Calculated properties

According to PBE0-1/3, BaMnSb2O8 (C2/m) (++− spin pattern) has a highest spin magnetic moment among all atomic sites of 2.990 μ_B and a relative total energy (ferromagnetic start = 0) of -1.509 meV per Mn atom.

According to r²SCAN, KMgPO4 (potassium magnesium phosphate) (P2_1/c) has a wavenumber of the lowest-lying optical phonon at the Brillouin zone centre (negative if imaginary) of 43.47 cm-1, a ⟨ε∞⟩ of 2.268 and a long-wavelength index of refraction (isotropic average) of 1.506.

At the GGA-PBEsol level, CsAgC2 (P4_2/mmc) shows a Hill shear modulus of 11.13 GPa, an aggregate Young's modulus Y (VRH) of 29.07 GPa, an elastic modulus C11 of 143.2 GPa, an elastic modulus C12 of 4.62 GPa and an elastic modulus C13 of 6.95 GPa.

At the GGA-PBEsol level, Ge6TeSe3S2 (P1) ((001) in-plane biaxial strain of -3%) shows a calculated band-gap energy of 0.00 eV.

At the GGA-PBEsol level, Nb3B4 (Immm) shows a N(E) within ~0.2 eV of EF of 0.288 states/eV per atom, a Hill shear modulus of 217.8 GPa, an aggregate Young's modulus Y (VRH) of 522.1 GPa, a ν_VRH of 0.199, a longitudinal sound velocity vl (polycrystalline) of 8.834 km s⁻¹ and a transverse acoustic velocity vT in polycrystalline form of 5.418 km s⁻¹.

According to LDA+U, Eu2H3Cl (P-3m1) (+2.4% (0001) biaxial strain, out-of-plane dimension fixed) has a highest spin magnetic moment among all atomic sites of 6.742 μ_B.

At the GGA-PBEsol level, NiAg2Mn2O6 (R3) (6 GPa) shows a highest spin magnetic moment among all atomic sites of 2.646 μ_B.

At the SevenNet-0+D3(BJ) (machine-learned potential) level, Mg2Mn2S3Se (Cm) ([001] axis strained uniaxially by +2%) shows a volume per atom of 22.6 Å3/atom.

According to vdW-DF-cx, Zr2Ta2C3 (C2/m) (at 1.5 GPa) has a calculated band-gap energy of 0.00 eV.

According to MS-B86bl, Zr3O (P-31c) has a N(E) within ~0.4 eV of EF of 0.527 states/eV per atom.

At the MACE-MPA-0 (machine-learned potential) level, Ga2Al4N3As3 (Cm) (remark: doubtful: it relaxed to a cell whose proportions differ from the given one's by over 8%; without LO-TO splitting) shows a maximum zone-center phonon frequency (no LO-TO splitting) of 682 cm-1.

At the rev-vdW-DF2 level, Hf3SSe3Te2 (Cm) ((100) in-plane biaxial strain of -1.6%) shows a N(E) within ~0.2 eV of EF of 0.166 states/eV per atom, an elastic strain energy of 2.668 meV atom⁻¹ and a direction-averaged in-plane stress σip (positive for tension) of -0.963 GPa.

At the r²SCAN level, Ru3Ni2Co2 (R-3m) shows a calculated band-gap energy of 0.00 eV.

According to r²SCAN, MoAsP (P2/c) has a mean bond length between the Mo site and its 8 nearest neighbours of 2.587 angstrom.

In the lab, U (Im-3m) shows a volume of 22.22 Å³/atom (diffraction). At the r²SCAN level, U (uranium metal) (Im-3m) shows a volume per atom of 19.7 Å3/atom.

According to GLLB-SC, Hf2SnS2Se4 (P3m1) (at 3 GPa) has a direction-averaged hole mass mh (harmonic mean) of 0.310 m_e.

According to PBEsol+SOC, PuCo2Si2 (Fmmm) ([100] axis strained uniaxially by +1.5%) has a calculated band-gap energy of 0.00 eV.

According to HSE06+D3, CaAu2GeS2Se2 (C2) has an electron effective mass of 0.30 m_e.

At the r2SCAN+rVV10 level, Ti6NiAl (Pm-3) ((001) in-plane biaxial strain of -1%) shows a volume per atom of 15.4 Å3/atom.

According to r²SCAN, LaY3Si4 (Cm) (Cm chemical order, 39% hetero-pairs) has an enthalpy of formation of -0.85 eV/atom.

At the PBEsol+DMFT level, FeMn5 (P4/mmm) shows a maximum PM-phase persistent d-shell moment of 0.679 μ_B, a maximum instantaneous local moment of a d shell of 2.151 μ_B and a ratio of the quasiparticle effective mass to the band mass of 1.833.

According to MACE-MPA-0 (machine-learned potential), Fe5RhCu2 (I4/mmm) has a volume per atom of 12.4 Å3/atom.

According to PET-OMat-S (machine-learned potential), Sn3Ge7Si2 (Cm) ((010) in-plane biaxial strain of +2%) has a volume per atom of 26.9 Å3/atom.

According to HSE, InGa6As6Sb (R3m) (6 GPa) has a calculated min. direct gap of 0.789 eV.

When Ti3O5 (C2/c) is measured, the volume is 10.68 Å³/atom (300 K, diffraction). According to MACE-MPA-0 (machine-learned potential), gamma-Ti3O5 (C2/c) has a volume per atom of 10.8 Å3/atom.

According to GGA-PBEsol, Ti5Fe (C2/m) has a N(E) within ~0.2 eV of EF of 1.338 states/eV per atom.

According to HSE, SrMg2Cu2 (I4/mmm) has a N(E) within ~0.2 eV of EF of 0.469 states/eV per atom, a Hill shear modulus of 9.51 GPa, an aggregate Young's modulus Y (VRH) of 26.46 GPa, an elastic modulus C11 of 43.14 GPa, an elastic modulus C12 of 40.61 GPa and an elastic modulus C13 of 35.69 GPa.

At the SevenNet-l3i5 (machine-learned potential) level, ScPt2Co (P4/mmm) shows a Hill shear modulus of 66.95 GPa, an aggregate Young's modulus Y (VRH) of 179.8 GPa, an elastic modulus C11 of 243.2 GPa, an elastic modulus C12 of 156.4 GPa, an elastic modulus C13 of 156.2 GPa and an elastic modulus C33 of 305.9 GPa.

At the optPBE-vdW level, Ti4C3O (Cmmm) (remark: doubtful: it includes the strain energy of another functional's geometry) shows an enthalpy of formation of -1.47 eV/atom.

According to r²SCAN, Mn4AlC2As (P-6m2) (non-spin-polarized) has a volume per atom of 10.7 Å3/atom.

At the HSE level, 6H-ZnS (P63mc) (+1.5% uniaxial strain along [11-20]) shows a mean transverse strain ε_trans of -0.444 %.

At the r²SCAN level, Y6As2P3Te (C2/m) shows a N(E) within ~0.4 eV of EF of 0.193 states/eV per atom, a Hill shear modulus of 58.02 GPa, an aggregate Young's modulus Y (VRH) of 141.3 GPa, a ν_VRH of 0.218, a longitudinal sound velocity vl (polycrystalline) of 5.612 km s⁻¹ and a transverse acoustic velocity vT in polycrystalline form of 3.370 km s⁻¹.